{"compound": "monoclinic LaHfFe4Si4", "space_group": "No. 12", "method": "SevenNet-0 (machine-learned potential)", "formation energy [eV/atom]": -0.6}
{"compound": "ZrHfSi2", "space_group": "Pmc21", "method": "PBEsol", "mean density of states in a window of roughly ±0.2 eV centred on EF [states/eV per atom]": 0.242}
{"compound": "Hg2SeTe", "space_group": "R-3m", "system": "on the lattice of Pb2SeTe", "method": "PBEsol", "calculated energy band gap [eV]": 0.0}
{"compound": "BaIn2Te4", "system": "2D sheet", "method": "LDA", "electron effective mass m* [mₑ]": 0.29}
{"compound": "CuGa5S8", "space_group": "P-42m", "method": "PET-OMat-S+D3(BJ) (machine-learned potential)", "remark": "without LO-TO splitting", "maximum zone-center phonon frequency (no LO-TO splitting) [1/cm]": 390}
{"compound": "trigonal Mg3CdZn2Se6", "space_group": "No. 156", "method": "r²SCAN", "cell volume per atom [Å³ per atom]": 25}
{"compound": "monoclinic Nb6C5", "system": "+4.5% equibiaxial strain in (010)", "method": "PBEsol", "maximum first-shell bond length around niobium [Å]": 2.381, "strain perpendicular to the (010) plane [%]": -2.446}
{"compound": "cubic lanthanum chromium oxide", "method": "r²SCAN", "remark": "not the ground state", "mass per unit volume [g/cm^3]": 6.769, "⟨dNN⟩ [Å]": 2.103, "a [Å]": 3.884, "average nearest-neighbor distance at the 6-coordinate Cr site [Å]": 1.942, "lab value": "a = 3.9 Å (diffraction); LaCrO3 (Pnma): density 6.7 g/cm³"}